DFT results

## K2TeBr6 in Fm-3m, under 2 GPa
r²SCAN results
reciprocal of the direction-averaged inverse hole effective mass: 1.247 m_e

## MoGeSi in Pmc21
PET-OMAD-S (machine-learned potential) results
enthalpy of formation: -0.39 eV/atom

## Ni2Cu3 in I4/mmm, +3% [110] uniaxial strain
r²SCAN results
remark: doubtful
average DOS within approximately ±0.2 eV of the Fermi level: 0.724 states/eV per atom

## In5P3As2 in Cm, +1.2% [010] uniaxial strain
PET-OMAD-S (machine-learned potential) results
elastic strain energy: 0.955 meV/atom
axial stress under uniaxial loading (tensile positive): 0.928 GPa

## ZrFeP in Pnma
GGA-PBE results
enthalpy of formation: -1.09 eV/atom

## ZnGeN2 in R3m, in the ZnSiN2 lattice
GGA-PBEsol results
VRH shear modulus G: 78.66 GPa
modulus of elasticity (Hill average): 213.5 GPa
single-crystal elastic constant C11: 376.9 GPa
single-crystal elastic constant C12: 194.1 GPa
single-crystal elastic constant C13: 165.4 GPa
single-crystal elastic constant C33: 440.3 GPa

## NbVN2 in Pmma, +0.5% biaxial strain in the (010) plane
MACE-MPA-0 (machine-learned potential) results
elastic strain energy: 0.744 meV/atom
mean biaxial stress (tension positive): 2.420 GPa

## Zn8S7Se in Pm, +3% uniaxial strain along [010], other dimensions held
PET-MAD-S 1.6+D3(BJ) (machine-learned potential) results
elastic strain energy: 6.225 meV/atom
axial stress under uniaxial loading (tensile positive): 3.388 GPa

## Ga3P2Sb in I-4m2, (110) biaxial strain, ε∥ = -4.5%, ε⊥ = 0
GGA-PBEsol results
average distance from each atom to its closest neighbor: 2.350 Å
minimum first-shell distance around Ga: 2.318 Å
maximum first-shell bond length around gallium: 2.507 Å

## PdNi2 in Immm
r²SCAN results
average DOS within approximately ±0.2 eV of the Fermi level: 1.236 states/eV per atom
mean Fermi velocity ⟨vF⟩: 3.015 10⁵ m/s
spin polarization near the Fermi level: -77.98 %
maximum atom-resolved spin moment: 0.913 μ_B

## MnS in Cmc21, +0.5% [001] uniaxial strain
GGA-PBEsol results
maximum first-shell bond length around manganese: 2.332 Å
mean strain normal to the load axis: -0.227 %

## Al2PN in P-4m2, in the Ga2PN lattice
MACE-MPA-0 (machine-learned potential) results
single-crystal elastic constant C44: 73.43 GPa

## β-SnS
HSE06 results
calculated E_gap: 0.57 eV
lab value: SnS (phase not stated): band gap = 1.1 eV (indirect, bulk)

## zinc blende GaAs in F-43m, (001)-plane biaxial strain: -3%
GFN1-xTB (tight binding) results
atomic volume: 23.3 Å3/atom
lab value: unstrained GaAs (F-43m): volume = 22.59 Å³/atom (diffraction)

## Ti4AlN3 in P63/mmc, (0001)-plane biaxial strain: +1%
GFN1-xTB (tight binding) results
remark: without LO-TO splitting
highest Γ-point phonon frequency: 474 cm^-1
lab value: unstrained Ti4AlN3 (P63/mmc): highest zone-centre phonon = 592 cm⁻¹ (300 K, Raman scattering)

## Cd2MgS3 in I-4m2
GGA-PBEsol results
static dielectric constant: 8.5